Calculated properties

HfAl7 (Fm-3m) by PET-OMat-S (machine-learned potential) => frequency of the lowest Γ-point optical mode (negative values denote imaginary frequencies) 106.5 1/cm
Zn2Y (Fd-3m) by mBEEF => formation energy from the elements -0.39 eV atom⁻¹ [expt.: Zn2Y (Imma): formation enthalpy = -143.8 kJ/mol, or -0.4968 eV/atom (powder, 298 K, zinc vapour pressure by dew point)]
AlSc2Hf (P4/mmm) by r2SCAN => formation energy from the elements -0.24 eV atom⁻¹
Ca4ZnSe5 (R-3m) by PBE0 => calculated lowest direct bandgap 3.602 eV
Ti2Se (P4/nmm) by LDA (remark: doubtful: it relaxed to a cell whose proportions differ from the given one's by over 8%) => V/N 16.5 A^3/atom [expt.: Ti2Se (Pnnm): volume = 16.46 Å³/atom (diffraction)]
Zn4SSeTe2 (P-42m) by r2SCAN => calculated lowest direct bandgap 1.449 eV
half-Heusler LiCaP by HSE06 => calculated lowest direct bandgap 2.936 eV
SnSi7 (Amm2) by PET-OMAD-S (machine-learned potential) (remark: without LO-TO splitting) => highest-frequency Γ mode without LO–TO splitting 482 1/cm